We ran PBEsol on rhombohedral Hf₆NO (space group R3̄) and found that its K0 is 159 GPa.

When Sn2GeTe6 (space group P-3m1) is calculated with LDA, the atomic volume is 28 Å³/atom.

When monoclinic Sc₄S₂TeSeCl₄ (space group Cm) is calculated with rev-vdW-DF2, the calculated minimum direct energy gap is 0.772 eV.

When InGa3BAs5 (space group R3m) (at 2 GPa) is calculated with r2SCAN, the unit-cell edge length a is 3.919 Å, the unit cell dimension c is 48.55 Å, the crystallographic density Dx is 5.473 g/cm3, the mean NN distance is 2.346 Å, the d_min(Ga–first shell) is 2.407 Å and the maximum first-shell bond length around gallium is 2.430 Å.

When HfZr2Pd4As4 (space group Pm) (+2.25% uniaxial strain along [001]) is calculated with PBEsol, the energy difference ΔE with respect to the unstrained lattice is 4.812 meV/atom and the σ (uniaxial, tension positive) is 3.853 GPa.

When monoclinic LaYRh₂In₄ (space group C2/m) (pressure: 3 GPa) is calculated with r2SCAN, the electronic DOS in a window of about ±0.4 eV centered on the Fermi energy is 0.462 states/eV per atom.

We ran mTASK on monoclinic NaSr₂Fe₂N₃ (space group C2/c) and found that its net magnetization is 0.0 μ_B/atom.

When orthorhombic La₃NbO₇ (space group Pnma) is calculated with MACE-MPA-0 (machine-learned potential), the atomic volume is 15 Å³/atom. Experimentally, La3NbO7 (Pnma) has a volume of 14.94 Å³/atom (diffraction).

We ran PBEsol on rhombohedral Pb₄SiGe₃ (space group R3m) and found that its atomic volume is 29 Å³/atom.

We ran PBEsol on trigonal YLuAl₂O₆ (space group P3̄m1) (at the lattice parameters of YLuSc₂O₆) and found that its calculated Eg is 2.7 eV.

We ran HSE06 on tetragonal uranium nitride chloride (space group P4/nmm) (remark: doubtful) and found that its calculated Eg is 0.7 eV.

We ran RPA@PBEsol on tetragonal Mn₂NiGe (space group P4/mmm) (remark: doubtful: it includes the strain energy of another functional's geometry) and found that its ΔHf is -0.2 eV/atom.